delta′-NbN (#194) by SevenNet-0 (machine-learned potential) -> G_VRH 139.6 GPa, Young's modulus (Voigt–Reuss–Hill average) 362.6 GPa, energy relative to the WC-type phase 46.67 meV/atom, Voigt-Reuss-Hill Poisson ratio ν_VRH 0.298, polycrystalline longitudinal sound velocity 7.803 km s⁻¹, polycrystalline transverse sound velocity 4.183 km s⁻¹; vs experimental value: NbN (hexagonal epsilon-NbN, P63/mmc): Poisson's ratio = 0.272 (ceramic, 300 K, ultrasonic interferometry), longitudinal speed of sound = 8.77 km/s (ceramic, 300 K, ultrasonic interferometry), transverse speed of sound = 4.91 km/s (ceramic, 300 K, ultrasonic interferometry); NbN (phase not stated): shear modulus = 156 GPa (isotropic average); NbN (ε, hexagonal, P63/mmc): Young's modulus = 480 GPa
CdHgZn2S4 (P3m1), at 2 GPa by GGA-PBE (remark: doubtful) -> average high-frequency dielectric constant 7.039, long-wavelength refractive index n_∞ averaged over polarisation directions 2.653
monoclinic PtNi₂ (#12) by GGA-PBE -> a-axis length 11.21 Å, lattice parameter b 2.674 Å, c lattice constant 5.234 Å, density ρ 13.65 g cm⁻³, average nearest-neighbor distance 2.514 Å, lattice parameter β (conventional cell) 104.3 °
trigonal TaGeC₂ (#156) by PET-OMat-S (machine-learned potential) -> mean atomic volume 13.3 Å³ per atom
MgCdCl4, sheet by HSE06 -> calculated minimum direct energy gap 5.823 eV
NiBrI, sheet, on the lattice of NiClI by PBE+U (remark: doubtful) -> CBM depth below vacuum 3.57 eV
rock-salt InSe (#225) by GGA-PBE -> mean atomic volume 25.9 Å³ per atom
orthorhombic TiGeO₄ (#65) by GGA-PBE -> calculated bandgap energy 1.31 eV